First-principles data

formula; space group; case; functional; electron affinity [eV]; measured
SrCuBiSe3(010) surface; P21/m, No. 11; 4.1 Å slab; r2SCAN meta-GGA; 3.10; -
MgPb4Se5; C2/m; (100) surface, 6.1 Å film; DFT-LDA; 3.83; -
Li2SnF6(001) surface; P42/mnm, No. 136; 13.8 Å slab; GGA-PBEsol; 3.43; -
N2SI2; P21/c; sheet, 2 layers; r2SCAN+rVV10; 3.85; -
RbZnP(11-20) surface; P63/mmc, No. 194; 10.1 Å slab; PBEsol+U; 2.49; -
SnAt2; P63mc, No. 186; isolated sheet, 3-layer-thick film; HSE06 hybrid DFT; 3.82; -
Mg2HgZn2Se5; R3m; (11-20) surface, 8.3 Å film; HSE06 hybrid DFT; 3.79; -
ordered Hf0.8Zr0.2Se1.6Te0.4; -; isolated sheet; r2SCAN meta-GGA; 4.94; -
SnSe(110) surface; I4/m, No. 87; 12.1 Å slab; GGA-PBEsol; 4.17; SnSe (orthorhombic (GeS-type, Pnma)): electron affinity = 4.03 eV ((100) face, photoemission plus optical absorption)
KAsF6(11-20) surface; R-3m, No. 166; 7.5 Å slab; HSE06 hybrid DFT; 2.95; -
MgAuBiTe3(010) surface; P21/m, No. 11; 8.8 Å slab; TM; 4.06; -
InAlCl6; C2; sheet, 4 layers; PBEsol+D3; 3.91; -